First-principles data

We ran DFT (PBEsol) on alpha-tellurium dioxide (uniaxial [110] strain of -3.6%, laterally clamped) and found that its strain-induced change in total energy is 9.191 meV per atom and its σ (uniaxial, tension positive) is -5.652 GPa.
We ran DFT (PBEsol) on hexagonal Pb3C2Ge (P63mc) and found that its density of electronic states g(E) within roughly 0.4 eV on either side of the Fermi level is 0.320 states/eV per atom.
We ran vdW-DF on rhombohedral Sn3PtS8 (tin platinum sulfide) (R-3m) ((0001) in-plane biaxial strain of -0.8%) (remark: without LO-TO splitting) and found that its highest optical phonon frequency at Γ is 311 cm-1.
When Sb2Te3 (R-3m) is measured, the shear modulus is 18 GPa (polycrystal, 300 K, resonant ultrasound) and the Young's modulus is 45 GPa (polycrystal, 300 K, resonant ultrasound). We ran DFT-LDA on rhombohedral antimony(III) telluride (R-3m) and found that its polycrystalline shear modulus in the Voigt-Reuss-Hill approximation is 29.65 GPa, its VRH-averaged elastic modulus E is 74.63 GPa, its c11 is 91.13 GPa, its c12 is 25.29 GPa, its c13 is 39.23 GPa and its c33 is 74.11 GPa.